First-principles data

Task: estimate the HSE06 result for BiTaO4 (Pnna).
Answer: calculated direct gap Eg^dir 4.49 eV
Measurements on BiTaO4 (P-1) find a band gap of 2.77 eV (powder, UV-visible diffuse reflectance).

Task: estimate the r2SCAN+rVV10 result for K2SnS3 (potassium trithiostannate) (#63).
Answer: calculated direct gap Eg^dir 1.62 eV